TlFeBr4 (Pnna): theory against experiment

Volume. Calculations give 32.72 Å³/atom with r2SCAN+U+rVV10 and 32.43 Å³/atom with r2SCAN+rVV10. Measurements give 33.91 Å³/atom (diffraction).